phoenicochroite (lead chromate oxide) by G0W0 with the Bethe-Salpeter equation (from r2SCAN) (remark: estimated for the indirect exciton, with the direct one at 2.97 eV) -> computed G0W0+BSE optical gap 2.74 eV; vs experiment: Pb2CrO5 (C2/m): band gap = 2.4 eV (film, spectral photoconductivity)
pyrite-type silicon dioxide in #205 by HSE06 -> computed band gap Eg 6.47 eV; vs experiment: SiO2 (phase not stated): band gap = 9.0 eV (300 K)
MnB2O4 in #82 by r²SCAN -> maximum magnetic moment on an individual atom 4.13 Bohr magnetons, magnetization 0.00 T, energy by which FM order is favored over the best competing order -22 meV per magnetic atom
CsAgSm2Te4 in Cmcm, no spin by PBE -> cell volume per atom 36.2 Å³/atom
NaReO4 (sodium perrhenate) in #216 by PBE -> magnetization M 0.00 μ_B/atom
Cu7O8 in #2 by r2SCAN+rVV10 -> formation energy -0.72 eV per atom
double perovskite YNMO by r2SCAN+U -> formation energy -2.87 eV per atom
MgCoGa2 in #63 by r²SCAN -> formation energy -0.14 eV per atom
delafossite CuAlO2 in R-3m by r²SCAN -> density ρ 5.14 g/cm^3, signed distance to the hull of all other phases (positive above) -30 meV/atom, E_coh 5.58 eV per atom; vs experiment: density = 5.104 g/cm³ (rhombohedral, X-ray)
Fe2CrMoO6 in R3 by r2SCAN+U -> magnetization M 0.40 μ_B/atom
Tl3MnBr5 in #12 by r2SCAN+U+rVV10 -> density ρ 6.57 g/cm^3, signed distance to the hull of all other phases (positive above) 39 meV/atom
EuOs4Si2P2 in #139 by r²SCAN -> computed band gap Eg 0.00 eV